1. Ce2ZrO6 (No. 164), (10-10) surface plane, film thickness 13.2 Å: GGA-PBEsol ionization potential 5.50 eV
2. BiInO3 (No. 62), (100) surface plane, film thickness 12.2 Å: GGA-PBEsol ionization potential 5.90 eV
3. alpha-CdSO4, (100) surface plane, film thickness 13.0 Å: LDA ionization potential 7.90 eV
4. hexagonal Na3P (No. 194), (0001) surface plane, film thickness 4.4 Å: GGA-PBE ionization potential 2.59 eV
5. InAl2Sb3 (No. 156), (11-20) surface plane, film thickness 8.9 Å: r²SCAN ionization potential 5.02 eV
6. K2HCl (R-3m), (11-20) surface, 8.6 Å film: GGA-PBE ionization potential 4.02 eV
7. stishovite (SiO2) (No. 136), (110) surface plane, film thickness 14.8 Å: PBE+D3(BJ) ionization potential 7.86 eV [measured: SiO2 (amorphous): ionisation energy 9.4 eV]
8. Ta2O5 (Cmmm), (010) surface, 6.4 Å film: LDA ionization potential 5.92 eV
9. orthorhombic MgSiO3 perovskite, (001) surface plane, film thickness 7.1 Å: LDA ionization potential 6.98 eV
10. KAg2AsO4 (I-42m), (100) surface, 8.8 Å film: r2SCAN+D4 ionization potential 5.53 eV
11. BSbO4 (No. 82), (100) surface plane, film thickness 7.2 Å: r²SCAN ionization potential 6.85 eV
12. orthorhombic GeSe, atomically thin sheet, number of layers: 2: r²SCAN ionization potential 4.69 eV [measured: GeSe (orthorhombic (GeS-type, Pnma)): ionisation energy 5.47 eV (photoemission)]
13. Al2SeS (No. 164), atomically thin sheet, number of layers: 3: HSE06@PBE (remark: doubtful) ionization potential 6.12 eV
14. HfOTe (No. 156), (11-20) surface plane, film thickness 8.8 Å: LDA ionization potential 5.74 eV
15. HfO2 (No. 137), (100) surface plane, film thickness 7.2 Å: RPBE ionization potential 5.69 eV
16. GeZrO4 (No. 65), (010) surface plane, film thickness 6.7 Å: HSE06@PBE ionization potential 8.78 eV
17. SnO2, slab cut parallel to the (001) plane, slab thickness of about 8 Å: GGA-PBEsol ionization potential 7.29 eV
18. InAlN2 (No. 156), (11-20) surface plane, film thickness 9.9 Å: PBE0@PBE ionization potential 6.45 eV
19. rutile GeO2 (P42/mnm), (100) surface, 8.9 Å film: GGA-PBE ionization potential 8.38 eV
20. α-TeI, atomically thin sheet, number of layers: 2: LDA ionization potential 5.28 eV
21. AgGaS2, slab cut parallel to the (110) plane, ca. 8 Å thick, in the ordered crystal's own setting: LDA ionization potential 6.19 eV
22. orthorhombic MgSiN2, (010) surface plane, film thickness 16.2 Å: PBE0@PBE ionization potential 6.81 eV
23. YNbO4 (P21), (100) surface, 5.1 Å film: vdW-DF-C09 ionization potential 6.66 eV
24. MoSeTe (No. 160), atomically thin sheet, number of layers: 2: LDA (remark: doubtful) ionization potential 5.63 eV